Calculated properties

| Crystal | Symmetry | System | Theory | Remark | Result | expt. |
|---|---|---|---|---|---|---|
| orthorhombic AgSbSe$_{2}$S | Cmc2$_{1}$ | - | HSE06 | - | calculated energy gap 0.2 eV | - |
| Cu3Au-type Pt$_{3}$Sn | - | - | r2SCAN+SOC | - | formation energy per atom -0.3 eV per atom | formation enthalpy -200.8 kJ/mol (298 K, direct calorimetry) |
| tetragonal ZrAgZnIn | P4mm | - | r²SCAN | - | cell volume per atom 19 Å^3/atom | - |
| hexagonal TaPdGe | P$\bar{6}$2m | - | GGA-PBEsol | - | electronic density of states near the Fermi level (within about 0.2 eV) 0.787 states/eV per atom | - |
| BiGaSeO6 | P312 | on the lattice of BiGaTeO6 | r²SCAN | - | calculated direct band gap 2.046 eV | - |
| trigonal ordered In$_{0.25}$Ga$_{0.75}$P$_{0.75}$Sb$_{0.25}$ | P3m1 | - | r2SCAN+D3(BJ)-ATM+SOC | - | formation energy per atom -0.3 eV per atom | - |
| orthorhombic ordered Ga$_{0.5}$Al$_{0.5}$As$_{0.5}$Sb$_{0.5}$ | Pmm2 | (001)-plane biaxial strain: -1.5%, cell clamped out of plane | r²SCAN | - | energy difference ΔE with respect to the unstrained lattice 5.379 meV atom⁻¹; average in-plane normal stress (+ tensile, − compressive) -2.288 GPa | - |
| TiV2Sn | Ama2 | - | SevenNet-0 (machine-learned potential) | doubtful: the cell is unstable against strain in DFT | K$_{0}$ 139 GPa | - |
| Cu3Au-type Pt$_{3}$Pb | - | - | r²SCAN | - | formation energy per atom -0.1 eV per atom | - |
| tetragonal Fr$_{2}$WOCl$_{5}$ | I4mm | (001)-plane biaxial strain: +2% | HSE12 | - | calculated energy gap 0.0 eV | - |
| PtPdAgSb | F-43m | - | SevenNet-0 (machine-learned potential) | without LO-TO splitting | highest Γ-point phonon frequency 118 1/cm | - |
| tetragonal ScPtRhZn | I$\bar{4}$m2 | - | r²SCAN | - | formation energy per atom -1.0 eV per atom | - |
| orthorhombic MnFeNi | Imm2 | - | GGA-PBEsol | doubtful | lowest zone-center optical phonon frequency (negative if imaginary) 186.1 1/cm | - |
| anatase TiO2 | I41/amd | +1.5% uniaxial strain along [110], other dimensions held | GGA-PBEsol | - | energy difference ΔE with respect to the unstrained lattice 2.357 meV atom⁻¹; σ$_{uniaxial}$ (tensile > 0) 4.576 GPa | - |
| B8 barium oxide | - | under uniaxial strain of +2.4% in the [1$\bar{1}$00] direction | HSE06 | - | lowest zone-center optical phonon frequency (negative if imaginary) 75.71 1/cm | - |
| cubic Rh$_{3}$Ir | Pm$\bar{3}$m | under uniaxial strain of +3% in the [001] direction, other dimensions fixed | LDA+SOC | - | electronic density of states near the Fermi level (within about 0.2 eV) 1.327 states/eV per atom; average v$_{F}$ 4.585 10⁵ m/s | - |
| orthorhombic ordered Ga$_{0.75}$Al$_{0.25}$P$_{0.25}$As$_{0.75}$ | Amm2 | - | r²SCAN | - | calculated direct band gap 1.393 eV | - |
| rhombohedral AlGaSnI$_{6}$ | R3 | - | SevenNet-0+D3(BJ) (machine-learned potential) | - | G$_{Hill}$ 4.86 GPa; modulus of elasticity (Hill average) 12.97 GPa; C11 24.79 GPa; C12 9.62 GPa; C13 8.37 GPa; C33 16.72 GPa | - |
| trigonal SrHfNb$_{2}$O$_{8}$ | P$\bar{3}$m1 | - | TM | doubtful | hole eff. mass (directional harmonic avg.) 3.221 m0 | - |
| rhombohedral Y$_{3}$Sc$_{2}$In$_{2}$N$_{7}$ | R$\bar{3}$m | - | GGA-PBEsol | - | calculated energy gap 0.7 eV | - |
| LaNbO4 | I41/a | -1.5% uniaxial strain along [001] | evGW0@PBEsol | - | calculated direct band gap 6.508 eV | unstrained LaNbO4 (monoclinic fergusonite, C2/c): band gap 4.35 eV (powder, UV-vis diffuse reflectance) |
| In4AlAsP4 | R3m | - | GGA-PBEsol | - | C13 38.37 GPa; C33 128.2 GPa; C44 28.55 GPa; isotropic Poisson ratio (VRH) 0.291; empirical-model Hv 4.962 GPa; isotropic aggregate V$_{P}$ 4.934 km/s | - |
| CsZnP | P-6m2 | - | HSE06 | - | elastic Debye temperature θ$_{D}$ 252.8 K | - |
| rhombohedral CdGa$_{2}$Se$_{2}$ | R$\bar{3}$m | - | GGA-PBEsol | - | cell volume per atom 26 Å^3/atom | - |
| orthorhombic SnPb$_{3}$STe$_{3}$ | Pmm2 | - | N12 | - | formation energy per atom -0.3 eV per atom | - |
| CaRhSi5 | P4/mmm | - | GGA-PBEsol | - | calculated density 4.125 g/cc; mean nearest-neighbour distance 2.577 Å; length of lattice vector a 4.148 Å; lattice parameter c 6.631 Å; average Si-site bond length (first coordination sphere) 2.821 Å | - |
| Ge4CuSSe4 | R3m | - | GGA-PBEsol | - | lowest zone-center optical phonon frequency (negative if imaginary) 26.98 1/cm | - |
| Ga3Al4P6Bi | R3m | - | GGA-PBEsol | without LO-TO splitting | highest Γ-point phonon frequency 446 1/cm | - |
| trigonal BaPtSO$_{6}$ | P312 | - | PET-OMat-S (machine-learned potential) | - | K$_{0}$ 107 GPa | - |
| cubic perovskite MgTlF$_{3}$ | - | at p = 4 GPa | GGA-PBEsol | - | static dielectric constant 14 | - |
| rhombohedral SrSnTe$_{2}$ | R$\bar{3}$m | - | LDA | - | calculated direct band gap 1.109 eV | - |
| monoclinic Na$_{2}$Pb$_{2}$Se$_{3}$ | C2/m | - | GGA-PBEsol | - | static dielectric constant 32 | - |